{"formula": "BaBiSe2F", "sg": "P4/nmm", "case": "+1% axial strain in the [110] direction", "xc": "LDA", "calculated bandgap [eV]": 0.60}
{"formula": "Hf4SeS3Te4", "sg": "Cm", "xc": "SevenNet-l3i5 (machine-learned potential)", "remark": "doubtful: it includes the strain energy of another functional's geometry", "ΔEf [eV/atom]": -1.15}
{"formula": "CsYHgSe3", "sg": "Cmcm", "xc": "GW (G0W0 from HSE06)", "calculated bandgap [eV]": 2.80, "measured": "band gap = 2.54 eV (single crystal, (001) face, single-crystal optical absorption)"}
{"formula": "YZn2Tl intermetallic", "sg": "Cmcm", "xc": "r2SCAN", "density of states within about 0.2 eV of the Fermi energy [states/eV per atom]": 0.338}